Simulation summary

rhombohedral Bi2Te3 in R-3m, no. 166 by vdW-DF2 → isotropic shear modulus 12.4 GPa, E (polycrystalline average) 31.1 GPa, Poisson coefficient ν in the isotropic approximation 0.254, elastic stiffness coefficient c11 51.8 GPa, elastic stiffness coefficient c12 14.3 GPa, elastic stiffness coefficient c13 12.9 GPa [experiment: shear modulus = 18 GPa (polycrystal, 300 K, resonant ultrasound), Young's modulus = 32.4 GPa (single crystal, bulk, nanoindentation), C11 = 68.5 GPa (280 K, ultrasound), C12 = 21.77 GPa (single crystal, 300 K), C13 = 27.04 GPa (single crystal, 300 K)]
D019 Mn3Ge by r2SCAN+D4 → spin moment of manganese 3.62 Bohr magnetons [experiment: ordered moment = 2.4 μB (D0_19, for Mn, 77 K, composition Mn3.4Ge)]